Crystal & Space group & Case & Functional & Remark & Average volume per atom [Å^3/atom] & lab value \\
\hline
In3PAs2 & Imm2 & - & GFN1-xTB (tight binding) & - & 27.5 & - \\
CrIr$_{5}$ & P$\bar{6}$2m & - & DFT-r2SCAN & - & 13.8 & - \\
Cu$_{3}$ZnGa$_{2}$ & P4/mmm & - & DFT-r2SCAN & - & 13.0 & - \\
Cs$_{3}$Li$_{3}$As$_{2}$ & R$\bar{3}$m & - & SCAN+rVV10 & - & 33.3 & - \\
Na$_{2}$Mg$_{2}$AsSb & P4mm & - & DFT-PBEsol & - & 24.8 & - \\
SnSiGe$_{2}$ & R3m & at 2 GPa & PET-OMAD-S (machine-learned potential) & - & 24.0 & - \\
PdAuAgSn$_{2}$ & P3m1 & - & DFT-r2SCAN & - & 20.6 & - \\
TaNbMn$_{2}$ & P4/mmm & - & DFT-PBEsol & - & 13.9 & - \\
MgLaAg$_{2}$Al & I$\bar{4}$m2 & - & HSEsol & - & 22.2 & - \\
YZnAs & P$\bar{6}$m2 & - & DFT (LDA) & - & 18.7 & - \\
Ti$_{2}$Se$_{3}$ & R$\bar{3}$c & +1% biaxial strain in the (0001) plane & DFT-PBEsol & - & 20.0 & - \\
MoHgInF$_{6}$ & P312 & - & DFT-HSE06 & doubtful: two programs disagree under PBEsol & 23.7 & - \\
CaZnMg2O4 & Pmm2 & - & PET-MAD-S 1.6+D3(BJ) (machine-learned potential) & - & 10.4 & - \\
Nb4Rh4Sn3Sb & P-43m & - & DFT-HSE06 & - & 19.3 & - \\
MgCu$_{2}$In & Fm$\bar{3}$m & - & mBEEF & - & 15.5 & - \\
Cs$_{3}$Nb$_{2}$BiO$_{9}$ & P$\bar{3}$m1 & - & DFT-PBEsol & - & 14.4 & - \\
Rh$_{3}$P$_{3}$I$_{5}$Cl & P31m & - & rVV10 & - & 25.7 & - \\
Rb2CaMgF6 & Fm-3m & - & DFT-HSE06 & - & 15.5 & - \\
Bi4Se3O4 & Amm2 & - & DFT-r2SCAN & - & 19.8 & - \\
HgZn$_{3}$OTe$_{3}$ & R3m & - & SevenNet-l3i5 (machine-learned potential) & - & 26.7 & - \\
BaSbAs & Amm2 & at 4.5 GPa & DFT-r2SCAN & - & 29.6 & - \\
Sb$_{2}$AsSe & C2/m & - & MACE-MPA-0 (machine-learned potential) & doubtful: it relaxed to a cell whose proportions differ from the given one's by over 8% & 25.8 & - \\
Sc3ZrTi2Co6 & Cmmm & - & DFT-r2SCAN & doubtful & 15.0 & - \\
zinc blende cadmium telluride & F$\bar{4}$3m & +2% biaxial strain in the (111) plane & vdW-DF2 & - & 40.4 & unstrained CdTe (F-43m): volume 34.01 Å³/atom (diffraction) \\
Ga$_{7}$Al & Fm$\bar{3}$m & - & LAK & - & 18.0 & - \\
HfNiP & P$\bar{6}$m2 & -1.2% biaxial strain in the (0001) plane & DFT-r2SCAN & - & 14.2 & - \\
HfPdNiCu & Pmmm & - & MS-PBEl & - & 14.1 & - \\
Ga5SbAs4 & I-4 & - & MACE-MPA-0 (machine-learned potential) & - & 24.8 & - \\
Sc6Bi2SbS3 & C2/m & +1.6% uniaxial strain along [010] & HISS & - & 21.6 & - \\
BeZn$_{4}$SSe$_{4}$ & R3m & - & DFT-PBEsol & - & 20.6 & - \\
Cs$_{2}$ZnCl$_{4}$ (cesium tetrachlorozincate) & I4/mmm & - & DFT-HSE06 & - & 31.9 & - \\
AuZrAsO$_{5}$ & C2/c & - & DFT-HSE06 & - & 14.8 & - \\